DFT results

r²SCAN+rVV10 gives pyrite-type CdSe2 a gap slope with pressure of 9.2 meV/GPa, a computed gap slope with log volume of -0.56 eV, a computed least direct gap slope with log volume of -1.37 eV and a hydrostatic bulk modulus of 60.5 GPa. DFT (r2SCAN) predicts that Hf2Pd2InSb (No. 122) has a gap slope with pressure of 5.6 meV/GPa, a computed gap slope with log volume of -0.74 eV, a computed least direct gap slope with log volume of -0.74 eV and a hydrostatic bulk modulus of 131 GPa. DFT (r2SCAN) predicts that KSmPdO3 (No. 12) (remark: 4f levels left out) has a gap slope with pressure of 6.5 meV/GPa, a computed gap slope with log volume of -0.47 eV, a computed least direct gap slope with log volume of -0.83 eV and a hydrostatic bulk modulus of 72.4 GPa. r²SCAN+U predicts that Sr3Co2WO9 (C2/m) has a gap slope with pressure of -0.5 meV/GPa, a computed gap slope with log volume of 0.08 eV, a computed least direct gap slope with log volume of -2.75 eV, a log moment slope with log volume of 0.06 and a hydrostatic bulk modulus of 160 GPa. r²SCAN+rVV10 gives LaAgSnTe3 (No. 11) a gap slope with pressure of -118 meV/GPa, a computed gap slope with log volume of 4.40 eV, a computed least direct gap slope with log volume of 4.34 eV and a hydrostatic bulk modulus of 37.3 GPa. r²SCAN+rVV10 predicts that C4H6FKN2O6S (P-1) has a gap slope with pressure of -23.3 meV/GPa, a computed gap slope with log volume of 0.52 eV, a computed least direct gap slope with log volume of 0.22 eV and a hydrostatic bulk modulus of 22.1 GPa. r²SCAN+rVV10 gives Ba3Ag3InTe6 (No. 36) a gap slope with pressure of -1.4 meV/GPa, a computed gap slope with log volume of 0.05 eV, a computed least direct gap slope with log volume of 0.05 eV and a hydrostatic bulk modulus of 33.6 GPa. r²SCAN+rVV10 gives Cs4RbH5 (No. 166) a gap slope with pressure of -115 meV/GPa, a computed gap slope with log volume of 1.26 eV, a computed least direct gap slope with log volume of 1.14 eV and a hydrostatic bulk modulus of 10.9 GPa. DFT (r2SCAN) gives Ca2GaVO6 (No. 14) a gap slope with pressure of 12.6 meV/GPa, a computed gap slope with log volume of -2.40 eV, a computed least direct gap slope with log volume of -2.56 eV and a hydrostatic bulk modulus of 190 GPa. DFT (r2SCAN) predicts that perovskite-type RbNbO3 (No. 38) has a gap slope with pressure of -83.2 meV/GPa, a computed gap slope with log volume of 6.54 eV, a computed least direct gap slope with log volume of 6.99 eV and a hydrostatic bulk modulus of 78.6 GPa. r²SCAN+U gives CuCoCrO4 (No. 91) a gap slope with pressure of 7.1 meV/GPa, a computed gap slope with log volume of -1.32 eV, a computed least direct gap slope with log volume of -2.16 eV, a log moment slope with log volume of 0.94 and a hydrostatic bulk modulus of 186 GPa. DFT (r2SCAN) predicts that InAlO3 (No. 194) has a gap slope with pressure of 36.5 meV/GPa, a computed gap slope with log volume of -7.59 eV, a computed least direct gap slope with log volume of -8.20 eV and a hydrostatic bulk modulus of 208 GPa. r²SCAN+rVV10 gives Cs4RbBr5 (No. 71) a gap slope with pressure of 180 meV/GPa, a computed gap slope with log volume of -2.53 eV, a computed least direct gap slope with log volume of -2.53 eV and a hydrostatic bulk modulus of 14.1 GPa. r²SCAN+U+rVV10 gives MnScInBr6 (P312) a gap slope with pressure of -305 meV/GPa, a computed gap slope with log volume of 5.32 eV, a computed least direct gap slope with log volume of 5.55 eV, a log moment slope with log volume of 0.02 and a hydrostatic bulk modulus of 17.5 GPa. DFT (r2SCAN) gives Ca4Hf4O11 (No. 6) a gap slope with pressure of -5.0 meV/GPa, a computed gap slope with log volume of 0.72 eV, a computed least direct gap slope with log volume of 0.72 eV and a hydrostatic bulk modulus of 146 GPa. DFT (r2SCAN) predicts that SrZn2F6 (No. 12) has a gap slope with pressure of 23.6 meV/GPa, a computed gap slope with log volume of -1.49 eV, a computed least direct gap slope with log volume of -1.87 eV and a hydrostatic bulk modulus of 63.2 GPa. r²SCAN+rVV10 gives BaMgGeS4 (No. 11) a gap slope with pressure of 33.2 meV/GPa, a computed gap slope with log volume of -1.24 eV, a computed least direct gap slope with log volume of -1.61 eV and a hydrostatic bulk modulus of 37.4 GPa. DFT (r2SCAN) predicts that YPdF5 (P-1) has a gap slope with pressure of -38.7 meV/GPa, a computed gap slope with log volume of 0.72 eV, a computed least direct gap slope with log volume of 0.22 eV and a hydrostatic bulk modulus of 18.7 GPa. DFT (r2SCAN) gives LaY3V4O16 (No. 21) a gap slope with pressure of 7.3 meV/GPa, a computed gap slope with log volume of -0.95 eV and a hydrostatic bulk modulus of 130 GPa. In the lab, Ca2SnO4 (Pbam) shows a bulk modulus of 125 GPa (orthorhombic Pb2PtO4-type, 300 K, high-pressure synchrotron powder XRD). DFT (r2SCAN) predicts that Ca2SnO4 (No. 55) has a gap slope with pressure of 39.4 meV/GPa, a computed gap slope with log volume of -5.19 eV, a computed least direct gap slope with log volume of -5.16 eV and a hydrostatic bulk modulus of 132 GPa. r²SCAN+U predicts that LaCrF7 (P21/c) has a gap slope with pressure of -9.0 meV/GPa, a computed gap slope with log volume of 0.34 eV, a computed least direct gap slope with log volume of 0.34 eV, a log moment slope with log volume of 0.08 and a hydrostatic bulk modulus of 37.8 GPa. DFT (r2SCAN) gives Sr2HfO4 (No. 55) a gap slope with pressure of 13.7 meV/GPa, a computed gap slope with log volume of -1.66 eV, a computed least direct gap slope with log volume of -1.66 eV and a hydrostatic bulk modulus of 121 GPa. r²SCAN+rVV10 gives ScPSe2S2 (P-1) a gap slope with pressure of -78.4 meV/GPa, a computed gap slope with log volume of 1.42 eV, a computed least direct gap slope with log volume of 2.13 eV and a hydrostatic bulk modulus of 18.1 GPa. DFT (r2SCAN) predicts that TlVTeO6 (No. 149) has a gap slope with pressure of -187 meV/GPa, a computed gap slope with log volume of 7.65 eV, a computed least direct gap slope with log volume of 7.65 eV and a hydrostatic bulk modulus of 41.0 GPa. DFT (r2SCAN) gives SrB2S4 (No. 9) a gap slope with pressure of -42.9 meV/GPa, a computed gap slope with log volume of 1.48 eV, a computed least direct gap slope with log volume of 1.93 eV and a hydrostatic bulk modulus of 34.5 GPa. r²SCAN+rVV10 gives PdO2 (R-3m) a gap slope with pressure of -4.6 meV/GPa, a computed gap slope with log volume of 0.26 eV, a computed least direct gap slope with log volume of 0.67 eV and a hydrostatic bulk modulus of 55.7 GPa. DFT (r2SCAN) gives BeGeN2 (Pna21) a gap slope with pressure of 31.0 meV/GPa, a computed gap slope with log volume of -6.47 eV, a computed least direct gap slope with log volume of -6.47 eV and a hydrostatic bulk modulus of 209 GPa. r²SCAN+U gives MgVO2 (No. 166) a gap slope with pressure of 34.2 meV/GPa, a computed gap slope with log volume of -5.97 eV, a computed least direct gap slope with log volume of -6.40 eV, a log moment slope with log volume of 0.30 and a hydrostatic bulk modulus of 174 GPa. DFT (r2SCAN) gives Ba2SrGe12O27 (No. 5) a gap slope with pressure of 64.4 meV/GPa, a computed gap slope with log volume of -6.35 eV, a computed least direct gap slope with log volume of -6.36 eV and a hydrostatic bulk modulus of 98.7 GPa. DFT (r2SCAN) predicts that Ca2MnAlS5 (No. 36) has a gap slope with pressure of -56.5 meV/GPa, a computed gap slope with log volume of 2.85 eV, a computed least direct gap slope with log volume of 2.76 eV, a log moment slope with log volume of 0.24 and a hydrostatic bulk modulus of 50.4 GPa. DFT (r2SCAN) gives BaLa4Cu5O12 (P4/m) a gap slope with pressure of -12.4 meV/GPa, a computed gap slope with log volume of 1.61 eV, a computed least direct gap slope with log volume of 1.53 eV, a log moment slope with log volume of 0.67 and a hydrostatic bulk modulus of 130 GPa. r²SCAN+U predicts that NiAu2InO6 (No. 15) has a gap slope with pressure of 21.8 meV/GPa, a computed gap slope with log volume of -2.71 eV, a computed least direct gap slope with log volume of -3.54 eV, a log moment slope with log volume of 1.36 and a hydrostatic bulk modulus of 124 GPa.